* WPtSe4 [No. 10], under an applied pressure of 1 GPa: r2SCAN+rVV10 N(E) within ~0.2 eV of E_F 0.515 states/eV per atom
* HfMoN2 [No. 187], -2% isotropic strain within the (0001) plane: DFT (PBEsol) minimum optical phonon frequency ω_min at the Γ point (imaginary modes negative) 116.4 cm-1
* ordered Ca0.5Sr0.5SnO3 [No. 123]: PET-OMat-S (machine-learned potential) volume 13.7 Å3/atom
* BiAlS3 [R3c], at 0.5 GPa: optB88-vdW volume 22.0 Å3/atom
* Al3P2As [No. 156], -2.4% isotropic strain within the (0001) plane: GFN1-xTB (tight binding) volume 20.7 Å3/atom
* HfTa2N3 [No. 164]: PET-OMat-S (machine-learned potential) heat of formation -1.21 eV atom⁻¹
* Ge2InSbTe5 [No. 160]: rev-vdW-DF2 (remark: doubtful) N(E) within ~0.2 eV of E_F 0.267 states/eV per atom
* LaYS3 [P3m1]: DFT-LDA (remark: doubtful) electron band mass 0.63 m_e
* TiVMoN3 [No. 156]: PBE+SOC N(E) within ~0.2 eV of E_F 0.538 states/eV per atom
* NiPtGeSi [No. 31]: AM05 (remark: doubtful: it includes the strain energy of another functional's geometry) heat of formation -0.55 eV atom⁻¹
* nickel(II) telluride (NiTe), free-standing 2D crystal, +1.2% in-plane biaxial strain: PW91+SOC N(E) within ~0.2 eV of E_F 0.919 states/eV per atom
* ordered Al0.5In0.5P0.5As0.5 [No. 160], +1.6% biaxial strain parallel to (11-20), zero out-of-plane strain: GFN1-xTB (tight binding) strain energy per atom 5.047 meV atom⁻¹, average in-plane stress (tensile positive) 2.100 GPa
* wurtzite MgO [P63mc], on the lattice of ZnO: DFT (PBEsol) electron band mass 0.34 m_e
* ordered YIn0.5Ga0.5O3 [No. 146]: PET-OMAD-S (machine-learned potential) volume 12.7 Å3/atom
* SbGaAs2 [No. 115]: PBE+D3(BJ) N(E) within ~0.2 eV of E_F 0.479 states/eV per atom, mean Fermi velocity ⟨v_F⟩ 5.567 10⁵ m/s
* Ta2Nb3C2N3 [No. 38], +1.2% isotropic strain within the (001) plane: r2SCAN meta-GGA volume 11.3 Å3/atom
* Co3In2Te2 [R-3m]: DFT (PBEsol) volume 18.2 Å3/atom
* InScO3 [No. 194], at the lattice parameters of InGaO3: DFT (PBEsol) minimum optical phonon frequency ω_min at the Γ point (imaginary modes negative) 68.07 cm-1
* tin monotelluride (SnTe) [No. 225], at the lattice parameters of GeTe: revPBE calculated bandgap energy 0.00 eV [measured: unstrained SnTe (rock-salt, Fm-3m): band gap 0.3 eV (0 K, direct)]
* CsCl-type cesium auride, under an applied pressure of 2 GPa: r2SCAN meta-GGA volume 35.2 Å3/atom [measured: CsAu (Pm-3m) at ambient pressure: volume 38.71 Å³/atom (diffraction)]
* MnFeAs [P-62m], -1.5% biaxial strain in the (10-10) plane: DFT (PBE) magnetic moment 1.48 μB per atom
* ordered AlP0.5Sb0.5 [No. 166]: DFT (PBEsol) minimum optical phonon frequency ω_min at the Γ point (imaginary modes negative) 111.1 cm-1
* epsilon-Cu3Sn [Pmmn], -1.2% biaxial strain in the (001) plane: SevenNet-l3i5 (machine-learned potential) volume 14.3 Å3/atom [measured: unstrained Cu3Sn (Pmmn): volume 14.05 Å³/atom (diffraction)]
* GeSi5 [I-4m2], -0.75% biaxial strain in the (001) plane: r2SCAN meta-GGA calculated smallest direct gap 0.823 eV